First-principles data

We ran HSE06 on tolovkite (IrSbS) (P213) and found that its theoretical band gap is 2.2 eV.

We ran r2SCAN on trirutile WTaLiO₆ and found that its theoretical band gap is 3.2 eV.

We ran r2SCAN on double perovskite YbSr₂SbO₆ and found that its theoretical band gap is 0.9 eV.

We ran HSE06 on InHg₂CuSe₄ (Cm) and found that its theoretical band gap is 0.2 eV.

We ran HSE06 on Ta₄O₇Cl₅ (Pmmm) and found that its theoretical band gap is 1.7 eV.

When Al₂InP₃ (P3m1) is calculated with an optimally tuned hybrid with spin-orbit coupling, the theoretical band gap is 2.1 eV.

We ran HSE06 on Hf₂Lu₂Ba₂O₉ (P3) and found that its theoretical band gap is 5.1 eV.

We ran r²SCAN+rVV10 on MoV₂O₈ (Cmm2) and found that its theoretical band gap is 1.2 eV.

When Li₂Ge₂O₅ (Ccc2) is calculated with HSE06, the theoretical band gap is 5.3 eV.

When CuLiSi (Immm) is calculated with r2SCAN, the theoretical band gap is 0.0 eV.

We ran r2SCAN on BeF₂ (P4₁22) and found that its theoretical band gap is 9.0 eV.

When InPt₂Ti₂ (P4₂/mnm) is calculated with r2SCAN, the theoretical band gap is 0.0 eV.

When YLiTeSe (C2/m) is calculated with HSE06, the theoretical band gap is 2.1 eV.

We ran PBE on Mn₃S₁₆ (P1̄) and found that its theoretical band gap is 0.1 eV.

When LiFrS (P2₁3) is calculated with r2SCAN, the theoretical band gap is 3.1 eV.

When PON (P212121) is calculated with HSE06, the theoretical band gap is 6.1 eV.

When Zn₅ClO₃₁N₉ (P1) is calculated with HSE06, the theoretical band gap is 4.4 eV.

When CaC4 (R-3m) is calculated with r²SCAN+rVV10, the theoretical band gap is 0.0 eV.

We ran PBE0 on ThK₂F₆ (P6̄2m) and found that its theoretical band gap is 9.7 eV.

We ran HSEsol on CuRb₂P₃S₉ (P1) and found that its theoretical band gap is 3.3 eV.

We ran DD-r²SCANH with spin-orbit coupling on W₂LuNaO₈ (P3̄m1) and found that its theoretical band gap is 8.0 eV.

We ran HSEsol on SnLa₂Te₃ (Pccm) and found that its theoretical band gap is 0.0 eV.

When Bi₂CaTe₂S₂ (R3̄m) is calculated with rev-vdW-DF2, the theoretical band gap is 1.0 eV.

We ran HSE06 on ordered WTe₁.₅S₀.₅ (R3m) and found that its theoretical band gap is 1.2 eV.

When CrK₂Te₂ (C2/m) is calculated with HSE06, the theoretical band gap is 0.5 eV.

When HgO (P3112) is calculated with HSE06, the theoretical band gap is 2.7 eV. In the lab, HgO (Pnma) shows a band gap of 2.21 eV (300 K).

We ran HSE06 on TaBiRa₂O₆ (C2) and found that its theoretical band gap is 3.2 eV.

We ran HSE06 on AuLiGeO₄ (Imma) and found that its theoretical band gap is 2.7 eV.

When In₂RaTe₄ (I422) is calculated with HSE06, the theoretical band gap is 1.6 eV.

We ran r²SCAN+rVV10 on NbIBr3 (Immm) and found that its theoretical band gap is 1.1 eV.

We ran HSE06 on KBaPdAs (Pnma) and found that its theoretical band gap is 0.7 eV.

We ran HSE06 on LiAsSe₂ (Pca2₁) and found that its theoretical band gap is 1.4 eV. As measured, LiAsSe2 (Cc) has a band gap of 1.11 eV (powder).